Calculated properties

Task: estimate the SevenNet-l3i5 (machine-learned potential) result for Sc2PtO2 (space group I4/mmm) (remark: without LO-TO splitting).
Answer: highest-frequency Γ mode without LO–TO splitting 585 cm⁻¹

Task: estimate the optB88-vdW result for PbAu₃Sr₂ (space group R-3m).
Answer: frequency of the lowest Γ-point optical mode (negative values denote imaginary frequencies) 22.58 cm⁻¹

Measurements on unstrained GaTe (C2/m) find a volume of 29.94 Å³/atom (diffraction).
Task: estimate the rVV10 result for GaTe (gallium(II) telluride) (space group R-3m) (ε_[11-20] = +1.5%, uniaxial).
Answer: volume 31.9 Å³/atom

Task: estimate the r²SCAN result for HfTl₂Cl₂Br₄ (space group C2/m).
Answer: formation energy from the elements -1.60 eV atom⁻¹

Task: estimate the rVV10 result for Zn₃Cd₂BeTe₆ (space group P3m1).
Answer: formation energy from the elements -0.36 eV atom⁻¹

Task: estimate the PBEsol result for AgHfSc₂ (space group P4/mmm).
Answer: room-temperature resistivity 30.8 micro-ohm cm

Q: What does PBEsol give for AlZn₅Ag₂ (space group I4/mmm) (remark: without LO-TO splitting)?
A: The highest-frequency Γ mode without LO–TO splitting is 255 cm⁻¹.

Task: estimate the PBEsol result for IrAlO4 (space group I41md).
Answer: DOS near EF (about ±0.4 eV) 0.327 states/eV per atom, isotropic shear modulus μ (Hill approximation) 121.5 GPa, Hill-averaged Young's modulus 313.9 GPa, single-crystal elastic constant C11 498.4 GPa, single-crystal elastic constant C12 62.10 GPa and single-crystal elastic constant C13 167.7 GPa

Q: What does r²SCAN+D3(BJ)-ATM give for V₃NbO₁₀ (space group Pm)?
A: The volume is 11.7 Å³/atom.

Task: estimate the LDA (VWN) result for AlAg (space group Pmma).
Answer: calculated band gap 0.00 eV

Task: estimate the MEAM (force field) result for PdAl2 (space group P-62m) (remark: without LO-TO splitting).
Answer: highest-frequency Γ mode without LO–TO splitting 344 cm⁻¹

Task: estimate the HSE06 result for W (space group Im-3m).
Answer: DOS near EF (about ±0.2 eV) 0.300 states/eV per atom and avg. Fermi velocity vF 9.710 10⁵ m/s